DFT results

1. ScZn2SbO6 [R3, rhombohedral]: MVS hole mass (harmonic mean over directions) 3.106 m_e
2. ordered Mo0.5W2.5Pt [C2/m, monoclinic]: PBEsol longitudinal speed of sound in a polycrystal 4.949 km/s, transverse speed of sound in a polycrystal 2.485 km/s, elastic Debye temperature 332.9 K
3. wurtz-stannite Cu2CdSiS4, at 2.5 GPa: PBEsol volume 18.1 Å³/atom [expt.: Cu2CdSiS4 (Pmn21) at ambient pressure: volume 19.24 Å³/atom (diffraction)]
4. Hf2O [P-3m1, trigonal]: vdW-DF2 density of states within about 0.2 eV of the Fermi level 0.239 states/eV per atom, mean Fermi velocity 6.047 10⁵ m/s
5. CaAg4Zn2 [I4/mmm, tetragonal]: MACE-MPA-0 (machine-learned potential) elastic constant C44 14.77 GPa, Poisson's ratio (Hill average) 0.358, longitudinal speed of sound in a polycrystal 3.389 km/s, transverse speed of sound in a polycrystal 1.593 km/s, elastic Debye temperature 199.8 K
6. Mg2CdZnO4 [R3m, rhombohedral]: PBEsol bulk modulus 160 GPa
7. AlTe [Fmm2, orthorhombic]: HSE12 calculated band gap 1.71 eV
8. Ca3MgO4 [Cmmm], +1.6% uniaxial strain along [001], other dimensions held: r²SCAN (remark: without LO-TO splitting) highest zone-center phonon 527 cm-1
9. ordered ZnSe0.2Te0.8 [Imm2, orthorhombic]: PET-OMat-S (machine-learned potential) volume 28.3 Å³/atom
10. CsInS2 [R-3m, rhombohedral]: LDA bulk modulus 53 GPa
11. TiCu2Ga [Fm-3m, cubic], on the lattice of TiCu2Al: PBEsol+SOC density of states within about 0.2 eV of the Fermi level 0.418 states/eV per atom, mean Fermi velocity 4.954 10⁵ m/s
12. NaRhCl6 [R-3, rhombohedral]: r²SCAN lowest optical phonon at the zone centre (negative if imaginary) 80.24 cm⁻¹
13. In4GaAs2Sb3 [R3m, rhombohedral]: LDA (remark: doubtful: it includes the strain energy of another functional's geometry) formation energy -0.11 eV/atom
14. Ga3AlN3P [R3m, rhombohedral], -1% biaxial strain in the (0001) plane: HLE17 calculated smallest direct gap 0.468 eV
15. SrO2 [I4/mmm]: PBEsol highest zone-centre vibration of the computed cell 934.9 cm⁻¹
16. Pb4S2SeTe [R3m, rhombohedral]: MACE-MPA-0 (machine-learned potential) (remark: without LO-TO splitting) highest zone-center phonon 238 cm-1